SevenNet-l3i5 (machine-learned potential) gives VCu3 [I4/mmm] a cell volume per atom of 12.5 Å³ per atom. r2SCAN+SOC gives a neutral missing N atom (v_N) (5-fold site) in Ca5 F2 N4 Ta1 [Amm2, orthorhombic] (pure-element reservoirs, 36-atom supercell) (remark: doubtful: it includes the strain energy of another functional's geometry) a defect formation energy of 3.47 eV. LDA predicts that Br at the Cl position (Br_Cl) in Cl2 H4 O2 V1 [C2/m, monoclinic] (on 1 of 10 sublattice sites) (remark: not the ground state) has a total magnetic moment per cell of 15 μ_B and a maximum local spin moment of 3.066 μ_B. r2SCAN gives S at the C position (S_C) (site 4 of 4) in C8 Nb1 Ta3 Ti4 [P-1, triclinic] (on 1 of 16 sublattice sites) a cell parameter a of 3.145 Å, a lattice parameter b of 5.445 Å, a lattice parameter c of 10.40 Å, an average distance from the dopant site to its 6 nearest neighbors of 2.387 Å and a per-atom volume change ΔV/V_0 of 2.766 %. r2SCAN+rVV10 gives the (1 0 1) surface of Cr2 O6 Re1 [P4₂/mnm, tetragonal] (8.0 Å slab) an ionization potential of 4.64 eV. BLYP gives a neutral H interstitial defect (Hᵢ) in Cd1 O6 Sb2 [P-31m, trigonal] (pure-element reservoirs, 27-atom supercell) (remark: doubtful: it includes the strain energy of another functional's geometry) a defect formation energy of 0.45 eV. HISS predicts that the (100) surface of Nb2Ti3C5 [C2/m] (4.4 Å film) has a workfunction of 4.21 eV. r2SCAN+rVV10 predicts that Cu at the Pb position (Cu_Pb) in plattnerite (lead(IV) oxide) (on 1 of 8 sublattice sites) has a substitution energy E_sub of 3.56 eV. r2SCAN+SOC gives the (0 0 1) surface of Ru6 Ta1 Ti5 [Immm, orthorhombic] (6.5 Å slab) (remark: doubtful: it includes the strain energy of another functional's geometry) an E_surf of 2.73 J/m2. PBEsol predicts that Ni at the Si position (Ni_Si) (site 2 of 2) in dipalladium silicide (Pd₂Si) [P31m, trigonal] (on 1 of 9 sublattice sites) has a density of states N(E) averaged over approximately E_F ± 0.4 eV of 0.391 states/eV per atom. HSE06 predicts that the (100) surface of In2GaAs2Sb [I-4m2] (10.7 Å film) has an EA of 3.95 eV. HLE17 predicts that the (0001) surface of Mo4 Ti1 [R-3m, rhombohedral] (18.1 Å slab) (remark: doubtful: the run may have ended in a false, metastable or unconverged electronic or spin state) has a density of states N(E) averaged over approximately E_F ± 0.2 eV of 0.738 states/eV per atom. PBEsol predicts that Mn1 Ni1 Pd1 [P-6m2, hexagonal] has a density of states N(E) averaged over approximately E_F ± 0.4 eV of 1.154 states/eV per atom, a spin polarisation in the vicinity of the Fermi level of 11.44 % and a maximum local spin moment of 3.439 μ_B. PBEsol predicts that Ag3 In1 Pd3 Sb1 [Imm2, orthorhombic] has a density of states N(E) averaged over approximately E_F ± 0.4 eV of 0.391 states/eV per atom and an ω_max(Γ) of the simulation cell of 169.8 1/cm. HSEsol gives Br1 Cs4 F1 H2 [Pmmm, orthorhombic] (remark: doubtful: it includes the strain energy of another functional's geometry) a ΔE_mix vs. Pmmm Cs₄H₃Br and Pmmm Cs₄F₃Br of -10.05 meV/atom. DD-r2SCANH predicts that Au at the Zn position (Au_Zn) in Cr1 O5 P1 Zn1 [P-1, triclinic] (on 1 of 4 sublattice sites) has a calculated largest spacing between adjacent energy levels near the Fermi level of 2.502 eV, a calculated occupied-unoccupied gap of 1.847 eV, a total magnetic moment per cell of 1 μ_B and a maximum local spin moment of 2.851 μ_B. LDA gives a neutral missing Cl atom (v_Cl) (4-fold site) in potassium germanium trichloride (KGeCl₃) [P-1, triclinic] (30 atoms/cell) a total magnetic moment per cell of 1 μ_B and a maximum local spin moment of 0.555 μ_B. LDA predicts that Zn substituting for Al in LaYAl2 [Fm-3m] (1 in 16) has a density of states N(E) averaged over approximately E_F ± 0.4 eV of 0.521 states/eV per atom. HISS predicts that the (1 0 0) surface of Cd1 Hg2 Se5 Zn2 [Imm2, orthorhombic] (6.2 Å slab) has an ionization potential of 5.98 eV. HSE06 gives a neutral B vacancy (9-fold site) in W3CoB3 [Cmcm] (42-atom cell, from the pure elements) (remark: doubtful: it includes the strain energy of another functional's geometry) a defect formation energy of 1.74 eV. PBEsol gives Ni at the Zn position (Ni_Zn) in Ca1 Ge1 Zn1 [P6₃/mmc, hexagonal] (on 1 of 8 sublattice sites) a substitution energy E_sub of 0.30 eV. PBEsol predicts that a neutral Cu-on-Pd antisite (site 6 of 7) in Pd14CuBi [Amm2] (32-atom cell) has a density of states N(E) averaged over approximately E_F ± 0.4 eV of 1.277 states/eV per atom. WC predicts that the (1 1 0) surface of Ti3 W2 Zn1 [P4/mmm, tetragonal] (6.7 Å slab) has a workfunction of 4.14 eV. LDA gives As1 Ge2 Hg1 P3 Zn1 [P1, triclinic] an electron effective mass m* of 0.05 mₑ. AM05 gives Ag1 Al4 Ti3 [P2/m, monoclinic] a density of states N(E) averaged over approximately E_F ± 0.4 eV of 0.745 states/eV per atom. LDA gives the (1 1 0) surface of Hf4 Pd1 [I4/mmm, tetragonal] (9.0 Å slab) (remark: doubtful: it includes the strain energy of another functional's geometry) an E_surf of 1.89 J/m2. r2SCAN predicts that Pt at the Ni position (Pt_Ni) (next to 4 Mn and 8 Ni) in Fe2 Mn1 Ni5 Pd4 [P4/mmm, tetragonal] (with 10% platinum) has a density of states N(E) averaged over approximately E_F ± 0.4 eV of 0.586 states/eV per atom, a spin polarisation in the vicinity of the Fermi level of -46.88 %, a total magnetic moment per cell of 29.95 μ_B and a maximum local spin moment of 3.737 μ_B. HSE06 gives Pb1 S2 Sn1 [P2₁/c, monoclinic] (remark: doubtful: it includes the strain energy of another functional's geometry) an enthalpy of formation of -0.51 eV/atom. B3PW91 gives a neutral As-on-Al antisite (site 3 of 5) in InAl7As8 [Pmm2] (32-atom cell) (remark: doubtful) a calculated largest spacing between adjacent energy levels near the Fermi level of 0.803 eV. rev-vdW-DF2 predicts that the (11-20) surface of In1 La1 Pd1 Pt1 [R3m, rhombohedral] (6.9 Å slab) has a density of states N(E) averaged over approximately E_F ± 0.2 eV of 0.632 states/eV per atom. AM05 predicts that C3 Ge1 Sn4 [P-43m, cubic] (remark: doubtful: it includes the strain energy of another functional's geometry) has an enthalpy of formation of 0.84 eV/atom. Experimentally, In0.8Ga0.2As (alloy, zinc blende, F-43m) has a band gap of 0.51 eV (film, 300 K, photoluminescence). HSE06 predicts that a neutral missing In atom (v_In) (site 4 of 4) in As5 Ga1 In4 [Cm, monoclinic] (30 atoms/cell) (remark: doubtful: the moment doesn't fit the electron count, so bands are partly filled on this k-mesh) has a calculated largest spacing between adjacent energy levels near the Fermi level of 0.210 eV, a calculated occupied-unoccupied gap of 0.000 eV, a total magnetic moment per cell of 0.751 μ_B and a maximum local spin moment of 0.286 μ_B.